Q: What does PET-OMat-S (machine-learned potential) give for SrNiGe$_{3}$ (space group I4mm)?
A: The G$_{VRH}$ is 35.11 GPa, the modulus of elasticity (Hill average) is 90.69 GPa, the stiffness matrix element C11 is 107.7 GPa, the stiffness matrix element C12 is 56.24 GPa, the stiffness matrix element C13 is 51.48 GPa and the stiffness matrix element C33 is 119.2 GPa.

Q: What does MACE-MPA-0 (machine-learned potential) give for SrMgIn$_{2}$ (space group Fm-3m)?
A: The G$_{VRH}$ is 10.36 GPa, the modulus of elasticity (Hill average) is 27.96 GPa, the stiffness matrix element C11 is 45.57 GPa, the stiffness matrix element C12 is 23.62 GPa, the stiffness matrix element C44 is 9.97 GPa and the VRH Poisson's ratio is 0.349.

Task: estimate the MACE-MPA-0 (machine-learned potential) result for TaW$_{2}$N$_{3}$ (space group P4/mmm).
Answer: G$_{VRH}$ 76.48 GPa, modulus of elasticity (Hill average) 208.5 GPa, stiffness matrix element C11 430.9 GPa, stiffness matrix element C12 169.1 GPa, stiffness matrix element C13 153.1 GPa and stiffness matrix element C33 474.4 GPa

Q: What does PET-OMat-S (machine-learned potential) give for FeIrCu2 (space group P4mm) (remark: not the ground state)?
A: The G$_{VRH}$ is 92.28 GPa, the modulus of elasticity (Hill average) is 216.9 GPa, the stiffness matrix element C11 is 254.8 GPa, the stiffness matrix element C12 is 11.61 GPa, the stiffness matrix element C13 is 81.56 GPa and the stiffness matrix element C33 is 148.6 GPa.

Task: estimate the PBEsol result for In$_{4}$Al$_{2}$NSbAs$_{4}$ (space group Pm).
Answer: G$_{VRH}$ 27.22 GPa, modulus of elasticity (Hill average) 71.35 GPa, ω$_{max}$(Γ) of the simulation cell 487.6 cm-1, excess enthalpy over a mechanical mixture of Pm In$_{4}$Al$_{2}$NSb$_{5}$ and Pm In$_{4}$Al$_{2}$NAs$_{5}$ 16.67 meV per atom, VRH Poisson's ratio 0.310 and Vickers hardness predicted by an empirical model 4.111 GPa

Task: estimate the MACE-MPA-0 (machine-learned potential) result for MgPt$_{6}$Si (space group P4/mmm).
Answer: G$_{VRH}$ 66.99 GPa, modulus of elasticity (Hill average) 181.6 GPa, stiffness matrix element C11 256.3 GPa, stiffness matrix element C12 187.1 GPa, stiffness matrix element C13 179.1 GPa and stiffness matrix element C33 280.4 GPa

Q: What does PET-OMAD-S (machine-learned potential) give for antiperovskite Cr$_{3}$GaN (space group Pm-3m)?
A: The G$_{VRH}$ is 119.6 GPa, the modulus of elasticity (Hill average) is 307.5 GPa, the stiffness matrix element C11 is 474.5 GPa, the stiffness matrix element C12 is 121.1 GPa, the stiffness matrix element C44 is 91.65 GPa and the VRH Poisson's ratio is 0.285.

Q: What does MACE-MPA-0 (machine-learned potential) give for Ti$_{2}$MoB$_{6}$ (space group P6/mmm)?
A: The G$_{VRH}$ is 258.5 GPa, the modulus of elasticity (Hill average) is 598.2 GPa, the stiffness matrix element C11 is 674.3 GPa, the stiffness matrix element C12 is 96.14 GPa, the stiffness matrix element C13 is 158.8 GPa and the stiffness matrix element C33 is 461.3 GPa.

Task: estimate the LDA result for half-Heusler HfIrBi (space group F-43m).
Answer: G$_{VRH}$ 61.11 GPa, modulus of elasticity (Hill average) 162.7 GPa, stiffness matrix element C11 244.8 GPa, stiffness matrix element C12 119.1 GPa, stiffness matrix element C44 59.98 GPa and VRH Poisson's ratio 0.332

Task: estimate the MACE-MPA-0 (machine-learned potential) result for Lu$_{2}$Ge$_{2}$O$_{7}$ (lutetium pyrogermanate) (space group C2/m).
Answer: G$_{VRH}$ 53.29 GPa, modulus of elasticity (Hill average) 142.1 GPa, VRH Poisson's ratio 0.333, isotropic aggregate V$_{P}$ 5.643 km/s, transverse sound velocity v$_{t}$ of the polycrystalline aggregate 2.824 km/s and Debye temperature from elastic constants 394.0 K

Q: What does PBEsol give for Cu$_{2}$CdSnS$_{2}$Se$_{2}$ (space group Fmm2)?
A: The G$_{VRH}$ is 23.17 GPa, the modulus of elasticity (Hill average) is 62.46 GPa, the VRH Poisson's ratio is 0.348, the isotropic aggregate V$_{P}$ is 4.285 km/s, the transverse sound velocity v$_{t}$ of the polycrystalline aggregate is 2.070 km/s and the Debye temperature from elastic constants is 246.2 K.

Q: What does PET-OMAD-S (machine-learned potential) give for ordered SrGe$_{2}$Sb$_{1.5}$As$_{0.5}$ (space group Cm)?
A: The G$_{VRH}$ is 27.74 GPa, the modulus of elasticity (Hill average) is 69.08 GPa, the VRH Poisson's ratio is 0.245, the isotropic aggregate V$_{P}$ is 3.799 km/s, the transverse sound velocity v$_{t}$ of the polycrystalline aggregate is 2.207 km/s and the Debye temperature from elastic constants is 244.8 K.

Q: What does PET-MAD-S 1.6+D3(BJ) (machine-learned potential) give for PoSe$_{2}$ (space group C2/m)?
A: The G$_{VRH}$ is 10.34 GPa, the modulus of elasticity (Hill average) is 27.41 GPa and the VRH Poisson's ratio is 0.325.

Task: estimate the PBEsol result for Sr9PN5 (space group Cm).
Answer: G$_{VRH}$ 18.38 GPa, modulus of elasticity (Hill average) 48.48 GPa, ω$_{max}$(Γ) of the simulation cell 462.1 cm-1, excess enthalpy over a mechanical mixture of C2/m Sr$_{3}$N$_{2}$ and C2/m Sr$_{3}$P$_{2}$ 25.22 meV per atom, VRH Poisson's ratio 0.319 and isotropic aggregate V$_{P}$ 3.993 km/s

Task: estimate the optPBE-vdW result for InSbS$_{4}$ (space group P2/m).
Answer: G$_{VRH}$ 17.44 GPa, modulus of elasticity (Hill average) 43.66 GPa and VRH Poisson's ratio 0.252

Q: What does MACE-MPA-0 (machine-learned potential) give for Ru$_{4}$PtAl$_{5}$ (space group P4/mmm)?
A: The G$_{VRH}$ is 110.9 GPa, the modulus of elasticity (Hill average) is 280.9 GPa, the stiffness matrix element C11 is 345.2 GPa, the stiffness matrix element C12 is 131.7 GPa, the stiffness matrix element C13 is 121.7 GPa and the stiffness matrix element C33 is 364.2 GPa.

Task: estimate the PET-OMAD-S (machine-learned potential) result for ordered NiGa$_{0.5}$Al$_{0.5}$ (space group P4/mmm).
Answer: G$_{VRH}$ 44.62 GPa, modulus of elasticity (Hill average) 122.1 GPa, stiffness matrix element C11 168.8 GPa, stiffness matrix element C12 148.6 GPa, stiffness matrix element C13 145.9 GPa and stiffness matrix element C33 174.5 GPa

Q: What does SevenNet-l3i5 (machine-learned potential) give for Ca2PdPtN2 (space group Pmmm)?
A: The G$_{VRH}$ is 37.93 GPa, the modulus of elasticity (Hill average) is 99.19 GPa, the VRH Poisson's ratio is 0.308, the isotropic aggregate V$_{P}$ is 4.497 km/s, the transverse sound velocity v$_{t}$ of the polycrystalline aggregate is 2.371 km/s and the Debye temperature from elastic constants is 308.1 K.

Q: What does PBEsol give for Ag₂ScGaSe₄ (space group I4̄)?
A: The G$_{VRH}$ is 10.74 GPa, the modulus of elasticity (Hill average) is 30.36 GPa, the stiffness matrix element C11 is 65.81 GPa, the stiffness matrix element C12 is 53.35 GPa and the stiffness matrix element C13 is 53.68 GPa.

Task: estimate the PET-OMat-S (machine-learned potential) result for ordered Mg$_{0.8}$Zn$_{0.2}$S (space group I-4m2).
Answer: G$_{VRH}$ 21.41 GPa, modulus of elasticity (Hill average) 57.10 GPa, stiffness matrix element C11 92.97 GPa, stiffness matrix element C12 29.35 GPa, stiffness matrix element C13 48.54 GPa and stiffness matrix element C33 75.59 GPa

Task: estimate the PET-OMat-S (machine-learned potential) result for CdHg$_{2}$STe$_{2}$ (space group P3m1).
Answer: G$_{VRH}$ 13.77 GPa, modulus of elasticity (Hill average) 36.83 GPa, stiffness matrix element C11 59.62 GPa, stiffness matrix element C12 27.43 GPa, stiffness matrix element C13 25.05 GPa and stiffness matrix element C33 64.75 GPa

Q: What does PET-OMAD-S (machine-learned potential) give for ordered Ta$_{0.5}$Nb$_{0.5}$W$_{0.5}$Mo$_{0.5}$ (space group F-43m)?
A: The G$_{VRH}$ is 57.34 GPa, the modulus of elasticity (Hill average) is 158.1 GPa, the stiffness matrix element C11 is 310.4 GPa, the stiffness matrix element C12 is 169.8 GPa, the stiffness matrix element C44 is 50.04 GPa and the VRH Poisson's ratio is 0.378.
Experimentally, Ta0.5Nb0.5W0.5Mo0.5 (alloy, Im-3m) has a Young's modulus of 220 GPa (296 K, static compression test).

Task: estimate the SevenNet-0 (machine-learned potential) result for CsRb$_{2}$AsF$_{6}$ (space group R3).
Answer: G$_{VRH}$ 8.41 GPa, modulus of elasticity (Hill average) 22.72 GPa, stiffness matrix element C11 39.91 GPa, stiffness matrix element C12 25.26 GPa, stiffness matrix element C13 18.84 GPa and stiffness matrix element C33 28.81 GPa

Q: What does PBEsol give for AuAsO$_{4}$ (space group C2/c) (remark: doubtful: it relaxed to a cell whose proportions differ from the given one's by over 8%)?
A: The G$_{VRH}$ is 12.83 GPa, the modulus of elasticity (Hill average) is 32.99 GPa, the VRH Poisson's ratio is 0.286, the isotropic aggregate V$_{P}$ is 2.691 km/s and the transverse sound velocity v$_{t}$ of the polycrystalline aggregate is 1.474 km/s.